Calculated properties

Within GLLB-SC, cubic CsPbBr₃ in Pm3̄m is found to have a theoretical energy gap of 3.0 eV. HfSnSi2O8 in I-4m2 was studied in LDA, where its theoretical energy gap equals 2.8 eV. Na2V6O13 in C2/m was studied in PBE+U, where its V/N equals 12 Å³ per atom. ScGa₂AlO₆ (scandium gallium aluminum oxide) in P4/mmm (under 6 GPa pressure) was studied in MACE-MPA-0 (machine-learned potential), where its V/N equals 11 Å³ per atom. Within PBE, HfNbGe₂ (hafnium niobium germanide) in R3̄m is found to have an enthalpy of formation of -0.4 eV per atom. low-temperature argyrodite Ag₈SnSe₆ (biaxially strained by +3% in the (001) plane) was studied in PET-MAD-S 1.6 (machine-learned potential), where its V/N equals 24 Å³ per atom. In the lab, unstrained Ag8SnSe6 (Pmn21) shows a volume of 22.80 Å³/atom (diffraction). Within PBE, β-MgPd₃ is found to have an enthalpy of formation of -0.5 eV per atom. Within r2SCAN, W₂NbCrN₄ (tungsten niobium chromium nitride) in P3m1 (biaxially strained by -2% in the (0001) plane) is found to have an a-axis length of 2.784 Å, a length of lattice vector c of 22.69 Å, a ρ_calc of 12.41 g/cm^3, a ⟨d_NN⟩ of 2.111 Å, a smallest first-neighbour distance of chromium of 2.029 Å and a maximum distance from Cr to its first-shell neighbors of 2.084 Å.